First-principles data

Calculations on PdAuZn2Ge2 (R3m) with PBE yield a calculated band gap E_g of 0.00 eV. With r2SCAN, we obtain for AlB5N4P2 (#156) (at 1 GPa) a calculated band gap E_g of 0.00 eV. With HSE06@PBE, we obtain for monoclinic gallium sesquioxide (remark: doubtful: the step to a band edge, which was taken from another method's bands, may not hold here) a calculated band gap E_g of 4.02 eV. Measurements on it find a band gap of 4.9 eV (bulk). Calculations on tantalum tungsten silicide (TaWSi4) (#12) (+1.2% biaxial strain in the (010) plane) with rev-vdW-DF2 yield a calculated band gap E_g of 0.00 eV. With HSE06, we obtain for CSiO4 (#164) a calculated band gap E_g of 3.80 eV. Calculations on tin germanide (SnGe3) (#164) (+1.5% biaxial strain in the (0001) plane) with PBEsol yield a calculated band gap E_g of 0.00 eV. Calculations on BaSrTi2O6 (P4/mmm) with LDA yield a calculated band gap E_g of 1.69 eV. When Ba0.5Sr0.5TiO3 (alloy, Pm-3m) is measured, the optical gap is 3.05 eV (film, spin-coated at 5500 rpm on Si(100), annealed 850 C, reflectance Tauc plot). With PBE, we obtain for a two-dimensional crystal of bismuth(III) chloride (BiCl3) a calculated band gap E_g of 3.35 eV. Calculations on Ga2PAs (#156) with PBE yield a calculated band gap E_g of 0.71 eV. In experiments on GaP0.5As0.5 (alloy, F-43m), the band gap is 2.05 eV. With HSE06@PBE, we obtain for KAsCO (#160) a calculated band gap E_g of 3.64 eV. Calculations on MoWS2Se2 (#187) (+1.5% biaxial strain in the (0001) plane) with HSE06@PBE yield a calculated band gap E_g of 0.85 eV. As measured, MoWS2Se2 (alloy, P63/mmc) has an optical gap of 1.74 eV (nanostructure, UV-Vis absorbance). Calculations on 4H-carborundum (#186) (-0.5% biaxial strain in the (0001) plane) with GW (G0W0@PBE) yield a calculated band gap E_g of 3.04 eV. Experiment gives unstrained SiC (4H, P63mc) a band gap of 3.26 eV (300 K).